[r2SCAN meta-GGA] Cr₅Ga₂Hf (#115): unit-cell edge length a = 4.733 angstrom, length of lattice vector c = 4.702 angstrom, D_calc = 9.112 g/cm3, mean distance to the closest neighbouring atom = 2.325 angstrom
[r2SCAN meta-GGA] GaSiTi (#63), (001) plane strained biaxially by +2.4%: unit-cell edge length a = 3.733 angstrom, b-axis length = 13.92 angstrom, length of lattice vector c = 3.561 angstrom, D_calc = 5.229 g/cm3, mean distance to the closest neighbouring atom = 2.551 angstrom, minimum distance from Ga to its nearest neighbors = 2.580 angstrom
[r2SCAN meta-GGA] InNiF6 (R-3) (remark: doubtful: two programs disagree under PBEsol): unit-cell edge length a = 5.076 angstrom
[r2SCAN meta-GGA] Al₃As₂In₄Sb₅ (#160), +2% uniaxial deformation along [0001]: unit-cell edge length a = 4.407 angstrom, length of lattice vector c = 77.63 angstrom, D_calc = 4.956 g/cm3, mean distance to the closest neighbouring atom = 2.683 angstrom, minimum distance from As to its nearest neighbors = 2.495 angstrom, longest As bond length in the first coordination shell = 2.692 angstrom
[r2SCAN meta-GGA] Al₃PtRu₂ (#65): unit-cell edge length a = 4.187 angstrom, b-axis length = 12.60 angstrom, length of lattice vector c = 3.064 angstrom, D_calc = 9.823 g/cm3, mean distance to the closest neighbouring atom = 2.569 angstrom
[r2SCAN meta-GGA] BaAg2GeSi (Fmm2): unit-cell edge length a = 6.499 angstrom, b-axis length = 6.498 angstrom, D_calc = 6.737 g/cm3, mean distance to the closest neighbouring atom = 2.730 angstrom, mean interatomic distance between barium and its 16 nearest neighbouring atoms = 3.488 angstrom
[r2SCAN meta-GGA] GeMgN₂ (#160), +1% uniaxial deformation along [0001]: unit-cell edge length a = 3.194 angstrom, length of lattice vector c = 16.31 angstrom, D_calc = 4.319 g/cm3, mean distance to the closest neighbouring atom = 1.877 angstrom, minimum distance from Ge to its nearest neighbors = 1.760 angstrom, longest Ge bond length in the first coordination shell = 1.760 angstrom [experimental value: unstrained GeMgN2 (Pna21): density 4.41 g/cm³ (X-ray density, X-ray powder diffraction)]
[r2SCAN meta-GGA] B3P2Sb (Imm2): unit-cell edge length a = 3.362 angstrom, b-axis length = 10.10 angstrom, length of lattice vector c = 4.782 angstrom, D_calc = 4.422 g/cm3, mean distance to the closest neighbouring atom = 2.002 angstrom, mean interatomic distance between phosphorus and its 4 nearest neighbouring atoms = 1.988 angstrom
[r2SCAN meta-GGA] CNZr₄ (#65), (010) plane strained biaxially by -1%: unit-cell edge length a = 7.624 angstrom, b-axis length = 7.774 angstrom, length of lattice vector c = 3.323 angstrom, D_calc = 6.593 g/cm3, mean distance to the closest neighbouring atom = 2.276 angstrom, minimum distance from Zr to its nearest neighbors = 2.263 angstrom
[r2SCAN meta-GGA] Ge₄Ni₂Pd (#166): unit-cell edge length a = 3.810 angstrom, length of lattice vector c = 25.37 angstrom, D_calc = 8.034 g/cm3, mean distance to the closest neighbouring atom = 2.428 angstrom, minimum distance from Ge to its nearest neighbors = 2.366 angstrom, longest Ge bond length in the first coordination shell = 2.987 angstrom
[r2SCAN meta-GGA] Pd₄S (#114): unit-cell edge length a = 5.150 angstrom, length of lattice vector c = 5.616 angstrom, D_calc = 10.21 g/cm3, mean distance to the closest neighbouring atom = 2.345 angstrom, minimum distance from Pd to its nearest neighbors = 2.345 angstrom, longest Pd bond length in the first coordination shell = 2.486 angstrom [experimental value: a = 5.115, c = 5.59 Å (tetragonal, Pd4Se type), density 10.27 g/cm³ (single crystal, 298 K)]
[r2SCAN meta-GGA] Na2LaYSe4 (P2/m): unit-cell edge length a = 7.348 angstrom, b-axis length = 4.250 angstrom, length of lattice vector c = 7.369 angstrom, D_calc = 4.514 g/cm3, mean distance to the closest neighbouring atom = 2.948 angstrom, β (conventional cell) = 109.5 °
[r2SCAN meta-GGA] Cu₂HgSSeSiTe₂ (#8): unit-cell edge length a = 8.410 angstrom, b-axis length = 8.415 angstrom, length of lattice vector c = 6.945 angstrom, D_calc = 6.125 g/cm3, mean distance to the closest neighbouring atom = 2.372 angstrom, β (conventional cell) = 127.2 °
[r2SCAN meta-GGA] AlAs₃BGa (#156), under 7.5 GPa pressure: unit-cell edge length a = 3.703 angstrom, length of lattice vector c = 9.283 angstrom, D_calc = 5.006 g/cm3, mean distance to the closest neighbouring atom = 2.219 angstrom, minimum distance from Al to its nearest neighbors = 2.334 angstrom, longest Al bond length in the first coordination shell = 2.373 angstrom
[r2SCAN meta-GGA] AlGaP₂ (#160), under 6 GPa pressure: unit-cell edge length a = 3.787 angstrom, length of lattice vector c = 18.55 angstrom, D_calc = 3.431 g/cm3, mean distance to the closest neighbouring atom = 2.318 angstrom, minimum distance from Al to its nearest neighbors = 2.317 angstrom, longest Al bond length in the first coordination shell = 2.321 angstrom
[r2SCAN meta-GGA] AlCuPdZn (#99): unit-cell edge length a = 3.002 angstrom, length of lattice vector c = 5.943 angstrom, D_calc = 8.134 g/cm3, mean distance to the closest neighbouring atom = 2.559 angstrom
[HSE06 hybrid DFT] PbS₂ (#205): unit-cell edge length a = 6.937 angstrom, D_calc = 5.398 g/cm3, mean distance to the closest neighbouring atom = 2.379 angstrom, mean interatomic distance between lead and its 6 nearest neighbouring atoms = 2.993 angstrom
[HSE06+D3] beta-GaS (P63/mmc): unit-cell edge length a = 3.584 angstrom, length of lattice vector c = 15.80 angstrom, D_calc = 3.846 g/cm3, mean distance to the closest neighbouring atom = 2.327 angstrom [experimental value: a = 3.59 Å, density 3.75 g/cm³ (hexagonal)]
[r2SCAN meta-GGA] Br₄CsGeRb (#107), (110) plane strained biaxially by +2%: unit-cell edge length a = 5.500 angstrom, length of lattice vector c = 18.03 angstrom, D_calc = 3.722 g/cm3, mean distance to the closest neighbouring atom = 3.024 angstrom, minimum distance from Br to its nearest neighbors = 2.722 angstrom, longest Br bond length in the first coordination shell = 2.987 angstrom
[HSE06 hybrid DFT] KLiCu2Br4 (I222), -0.5% uniaxial strain along [010]: unit-cell edge length a = 6.827 angstrom, b-axis length = 8.011 angstrom, length of lattice vector c = 8.593 angstrom, D_calc = 3.482 g/cm3, mean distance to the closest neighbouring atom = 2.470 angstrom, minimum distance from Cu to its nearest neighbors = 2.283 angstrom
[r2SCAN meta-GGA] Ge₅Sn (#156), under 4.5 GPa pressure: unit-cell edge length a = 4.039 angstrom, length of lattice vector c = 9.924 angstrom, D_calc = 5.708 g/cm3, mean distance to the closest neighbouring atom = 2.438 angstrom, minimum distance from Sn to its nearest neighbors = 2.530 angstrom, longest Sn bond length in the first coordination shell = 2.594 angstrom
[r2SCAN meta-GGA] As₂HgLi₂Mg (#115): unit-cell edge length a = 4.415 angstrom, length of lattice vector c = 6.203 angstrom, D_calc = 5.338 g/cm3, mean distance to the closest neighbouring atom = 2.684 angstrom
[r2SCAN meta-GGA] Mg₂S₃SeZn₂ (#5): unit-cell edge length a = 12.44 angstrom, b-axis length = 5.613 angstrom, length of lattice vector c = 5.605 angstrom, D_calc = 3.360 g/cm3, mean distance to the closest neighbouring atom = 2.384 angstrom, β (conventional cell) = 116.5 °
[r²SCAN+rVV10] Mo₂Te₈TiW (#25): unit-cell edge length a = 3.575 angstrom, b-axis length = 14.03 angstrom, length of lattice vector c = 6.228 angstrom, D_calc = 7.675 g/cm3, mean distance to the closest neighbouring atom = 2.729 angstrom, minimum distance from W to its nearest neighbors = 2.729 angstrom
[DFT (PBEsol)] CePt₅ (#191): unit-cell edge length a = 5.323 angstrom, length of lattice vector c = 4.372 angstrom, D_calc = 17.27 g/cm3, mean distance to the closest neighbouring atom = 2.733 angstrom [experimental value: a = 5.365, c = 4.379 Å (diffraction)]
[r2SCAN meta-GGA] Au₃CaY₂ (#123): unit-cell edge length a = 3.593 angstrom, length of lattice vector c = 10.83 angstrom, D_calc = 9.605 g/cm3, mean distance to the closest neighbouring atom = 3.070 angstrom
[r2SCAN meta-GGA] pyrochlore Lu₂O₇Ti₂, under 1.5 GPa pressure: unit-cell edge length a = 9.976 angstrom, D_calc = 7.462 g/cm3, mean distance to the closest neighbouring atom = 2.004 angstrom, minimum distance from O to its nearest neighbors = 1.945 angstrom, longest O bond length in the first coordination shell = 2.160 angstrom, volumetric change = -0.699 % [experimental value: Lu2O7Ti2 (Fd-3m) at ambient pressure: a = 10.026 Å (X-ray diffraction), density 7290 kg/m³]
[r2SCAN meta-GGA] H₄InNa (#63): unit-cell edge length a = 7.322 angstrom, b-axis length = 6.773 angstrom, length of lattice vector c = 7.231 angstrom, D_calc = 2.627 g/cm3, mean distance to the closest neighbouring atom = 1.849 angstrom, mean interatomic distance between indium and its 4 nearest neighbouring atoms = 1.768 angstrom
[r2SCAN meta-GGA] tetragonal zircon BiO₄V (#141): unit-cell edge length a = 7.309 angstrom, length of lattice vector c = 6.454 angstrom, D_calc = 6.240 g/cm3, mean distance to the closest neighbouring atom = 1.829 angstrom, minimum distance from Bi to its nearest neighbors = 2.386 angstrom, longest Bi bond length in the first coordination shell = 2.512 angstrom [experimental value: a = 7.3, c = 6.457 Å (zircon), density 6.25 g/cm³ (dreyerite, X-ray)]
[r2SCAN meta-GGA] S₃SeTeZn₅ (#160): unit-cell edge length a = 3.954 angstrom, length of lattice vector c = 48.55 angstrom, D_calc = 4.773 g/cm3, mean distance to the closest neighbouring atom = 2.382 angstrom
[r2SCAN meta-GGA] AgAl (Pm): unit-cell edge length a = 6.786 angstrom, b-axis length = 2.889 angstrom, length of lattice vector c = 7.090 angstrom, D_calc = 6.821 g/cm3, mean distance to the closest neighbouring atom = 2.755 angstrom, β (conventional cell) = 109.1 °
[r2SCAN meta-GGA] orthorhombic BaSi2 (Pnma), -1% uniaxial strain along [010]: unit-cell edge length a = 9.088 angstrom, b-axis length = 6.683 angstrom, length of lattice vector c = 11.62 angstrom, D_calc = 3.642 g/cm3, mean distance to the closest neighbouring atom = 2.730 angstrom, minimum distance from Ba to its nearest neighbors = 3.389 angstrom [experimental value: BaSi2 (Pnma): a = 8.92, b = 6.75, c = 11.57 Å (diffraction, on the paper's own axes); unstrained BaSi2 (orthorhombic BaSi2 type, Pnma): density 3.68 g/cm³]